zirconium silicon sulfide (No. 129), -1.2% biaxial strain in the (001) plane by PBEsol -> computed band gap 0.00 eV; vs experiment: unstrained ZrSiS (tetragonal layered, P4/nmm): band gap = 0 eV (metallic, no gap)
gallium(II) sulfide, ultrathin sheet, +1% uniaxial strain in its plane, at right angles to a shortest lattice vector, other dimensions held by HSE06@PBE -> computed band gap 3.10 eV
c-boron nitride, -2% biaxial strain in the (001) plane by HSE06@PBE -> computed band gap 5.62 eV; vs experiment: unstrained BN (cubic, F-43m): band gap = 6.1 eV (single crystal, indirect, absorption onset, reflectance and transmittance)
HfMoO5 (No. 6), -4.5% uniaxial strain along [100] by PBE -> computed band gap 0.00 eV
YHf2Zr (No. 187) by vdW-DF-C09 -> computed band gap 0.00 eV
Sn6N (No. 163) by PBEsol -> computed band gap 0.00 eV
Pb3HgVP4 (No. 215) by PBEsol -> computed band gap 0.00 eV
CuAl7 (No. 187) by rSCAN -> computed band gap 0.00 eV
WZ gallium arsenide by GW (G0W0 from PBE) -> computed band gap 0.91 eV; vs experiment: GaAs (cubic, F-43m): band gap = 1.35 eV
TaNbN2 (Pmma), -0.5% uniaxial strain along [010] by PW91 -> computed band gap 0.00 eV
barium aluminum tantalate (No. 225) by PBEsol -> computed band gap 3.65 eV
ordered Ga1.5In0.5O3 (No. 8), at 2.5 GPa by HSE06@PBE -> computed band gap 3.44 eV; vs experiment: Ga1.5In0.5O3 (alloy, monoclinic beta-Ga2O3 type (dominant), C2/m): band gap = 4.55 eV (film)
magnesium sulfate (No. 82) by TPSS -> computed band gap 5.96 eV
InCrBr3 (No. 14) by HSE06 -> computed band gap 2.38 eV
NaCuH2Se2 (C2) by r²SCAN (remark: doubtful: it relaxed to a cell whose proportions differ from the given one's by over 8%) -> computed band gap 2.35 eV
Ge4SSeTe2 (No. 6), -1.5% biaxial strain in the (010) plane by PBEsol (remark: doubtful: the gap is so narrow that the bands may be crossed or inverted) -> computed band gap 0.12 eV
Si3Ge2Sn (No. 156), +1.2% biaxial strain in the (10-10) plane by PBEsol -> computed band gap 0.00 eV
ordered Ge0.625Si0.375 (No. 8) by B3LYP -> computed band gap 1.21 eV
NaPF6 (Fm-3m) by GLLB-SC -> computed band gap 13.02 eV
ordered Ge0.5Si0.5O2 (No. 65), +3% uniaxial strain along [010] by r²SCAN -> computed band gap 3.54 eV
PbCO3 (R3m) by HSE06 -> computed band gap 4.86 eV; vs experiment: PbCO3 (Pnma): band gap = 4.4 eV
lead scandium niobate (No. 123) by LDA -> computed band gap 1.42 eV; vs experiment: Pb2ScNbO6 (alloy, Pm-3m): band gap = 3.2 eV (optical absorption edge)
Ag3Au3Sn2 (No. 160) by r²SCAN -> computed band gap 0.00 eV
PtNiGe2 (No. 11), +1.5% biaxial strain in the (001) plane by LDA -> computed band gap 0.00 eV
orthorhombic zinc silicon nitride, +3% uniaxial strain along [010] by HSE06@PBE -> computed band gap 4.44 eV
L1₀-ordered AuAg by PBE+D3(BJ) -> computed band gap 0.00 eV
Ca2ZnO2Cl2 (I4/mmm) by PBE -> computed band gap 2.17 eV
Cs2HgGeBr6 (P4/mmm), -3% biaxial strain in the (001) plane by LDA -> computed band gap 0.00 eV
CaIn (No. 221) by PBE+SOC -> computed band gap 0.00 eV
ZrNbN2 (No. 166) by rSCAN -> computed band gap 0.00 eV
indium phosphate (No. 62), +1.2% uniaxial strain along [010] by LDA -> computed band gap 2.89 eV; vs experiment: unstrained InPO4 (Cmcm): band gap = 3.8 eV
Ta2O5 (Cmmm), started as P2/m by GW (G0W0 from PBE) -> computed band gap 3.41 eV; vs experiment: Ta2O5 (phase not stated): band gap = 4.0 eV (approximate)